Calculated properties

Formula; Space group; System; lab value; Method; Remark; Result
orthorhombic GdAlO3; -; -; static permittivity = 19.5; r2SCAN+D4, with HSE06's ε∞; -; static dielectric constant 18.8
Ba2GdInSe5; Cmc21; -; volume = 29.57 Å³/atom (153 K, diffraction); GGA-PBEsol; -; volume 29.1 Å³ per atom
B1 RbF; -; -; bulk modulus = 26.2 GPa (rocksalt, 293 K); PET-OMat, Reuss's bound at 300 K, on a structure that the potential relaxed and DFT didn't; -; bulk modulus 21 GPa
LaNi12B6; Cmc21; -; -; LAK; -; spin moment of Ni 0.00 μB
NdB6; Pm-3m; -; bulk modulus = 205 GPa (single crystal, 200 K, ultrasonic); vdW-DF-cx; -; bulk modulus 177 GPa
TlInP2Se6; P-1; -; -; rev-vdW-DF2; -; calculated band gap 1.25 eV
YAl2; Fd-3m; -; a = 7.86 Å (MgCu2 type (C15)); r2SCAN+D4; -; lattice constant a 7.831 Å
A15 Zr3Au; Pm-3n; -; -; PET-OMATPES (a learned potential that was trained on r2SCAN), at its own relaxed structure and not DFT's; -; formation energy -0.39 eV per atom
chalcopyrite CuGaS2; I-42d; -; bulk modulus = 97 GPa (chalcopyrite); r2SCANh; -; bulk modulus 86 GPa
BaB6; Pm-3m; -; formation enthalpy = -79.6 kcal/mol (298 K); vdW-DF3-opt2; -; formation energy -0.46 eV per atom
LiMnPO4; Pnma; -; -; DFT-LDA; -; electronic permittivity 3.60
spinel CoCr2O4; -; at the r2SCAN+U geometry; -; GGA-PBEsol; on the structure from r²SCAN+U; electronic permittivity 15.9